C₆P₂O₅ in #5
functional: mBJ
computed mBJ band gap indirectness (E_dir − Eg): 0.00 eV

rocksalt ThAs
functional: r²SCAN+rVV10
atomic volume: 26.9 Å³/atom
lab value: volume = 26.62 Å³/atom (diffraction)

Li2Ba2ZnAs4 in Ibam
functional: HSE06
computed band gap Eg: 0.54 eV

VPtB in #63
functional: r2SCAN
atomic volume: 11.2 Å³/atom

Cu₂FeO₄ in #141
functional: r2SCAN
net magnetic moment μ: 0.29 μ_B/atom

Na₂FeO₃ in #12
functional: r2SCAN
maximum local moment m_max: 3.06 Bohr magnetons
saturation magnetic polarisation Js: 0.00 T
energy gain of the FM state over the most stable alternative spin configuration: -42 meV per magnetic atom

SmTlPb₂ in #63
functional: r2SCAN
ρ: 10.71 g/cm^3
E_hull (compound itself excluded from the hull): 69 meV per atom
DOS at the Fermi level: 0.50 per eV per atom

PbS in #63
functional: r²SCAN+rVV10
exfoliation energy (E_exf): 28.9 meV/Å²

Mn₂GeAs in #187
functional: r2SCAN
atomic volume: 16.7 Å³/atom

Y₃Bi₄O₈Cl₅ in #99
functional: r²SCAN+rVV10
conduction-band effective mass: 0.49 mₑ

ordered ReSe₁.₅S₀.₅ in #2
functional: DD-r²SCANH with spin-orbit coupling
computed band gap Eg: 1.60 eV

Sc₅Ga₃ in #63
functional: r2SCAN
ρ: 4.40 g/cm^3
E_hull (compound itself excluded from the hull): 114 meV per atom
E_coh per atom: 4.07 eV/atom
DOS at the Fermi level: 0.81 per eV per atom

Ba2YTaO6 in Fm-3m
functional: r2SCAN
ρ: 7.03 g/cm^3
E_hull (compound itself excluded from the hull): -84 meV per atom
E_coh per atom: 6.80 eV/atom

PbIn₆I₁₀ in #163
functional: r²SCAN+rVV10
E_form: -0.50 eV/atom

CaRu₂Si₂ in #139
functional: r2SCAN
computed band gap Eg: 0.00 eV

Ca₂PtO₄ in #55
functional: PBE
E_form: -1.99 eV/atom

Y₇Pt₃ in #186
functional: r2SCAN
atomic volume: 27.0 Å³/atom

LaEuO₂I₂ in #99
functional: r2SCAN
computed band gap Eg: 0.00 eV

Cl in Cmce, no spin
functional: r²SCAN+U
atomic volume: 27.9 Å³/atom
lab value: Cl (Cmce): volume = 27.53 Å³/atom (22 K, diffraction)

RbPS₃ in #19
functional: HSEsol
E_form: -0.76 eV/atom

NaLaS₂ in #160
functional: r²SCAN+rVV10
atomic volume: 25.4 Å³/atom

FeIn₃O₅(OH)₂ in #160
functional: r²SCAN+rVV10
computed band gap Eg: 1.50 eV

UOs in #199
functional: r2SCAN
atomic volume: 17.8 Å³/atom

Np2Pt2In in P4/mbm
functional: PBE
ρ: 14.47 g/cm^3
E_hull (compound itself excluded from the hull): -40 meV per atom
E_coh per atom: 5.25 eV/atom
DOS at the Fermi level: 1.87 per eV per atom